Simulation summary

NbTaO$_5$ (Pm, No. 6), -1% equibiaxial strain in (001) | GGA-PBEsol | CBM effective mass: 0.72 m₀
Pt4SeS7, sheet, +2% biaxial strain in its plane | GFN1-xTB (tight binding) | CBM effective mass: 0.70 m₀
AlGaLi$_2$O$_4$ (C2/m, No. 12), -1% equibiaxial strain in (001) | PBE+D3 | CBM effective mass: 0.48 m₀
Ga2PAs (Pmn21), -2% biaxial strain in the (001) plane | PBEsol+D3 (remark: doubtful: the k-points may have missed a band edge, or a crossing of bands) | CBM effective mass: 0.08 m₀
Zr$_2$CaSrO$_6$ (P4/mmm, No. 123) | SCAN | CBM effective mass: 0.52 m₀
Si2GeN4 (P21/m) | GGA-PBE | CBM effective mass: 0.42 m₀
defect chalcopyrite Ga$_2$CdSe$_4$ (I$\bar{4}$, No. 82), +1.5% equibiaxial strain in (110) | r²SCAN | CBM effective mass: 0.17 m₀ [measured: unstrained Ga2CdSe4 (I-4): electron mass = 0.14 m_e (single crystal, 13 K, analysis of measured exciton spectra)]
ordered Ga$_{0.75}$Al$_{0.25}$N (Pm, No. 6), 15 GPa | GGA-PBEsol | CBM effective mass: 0.24 m₀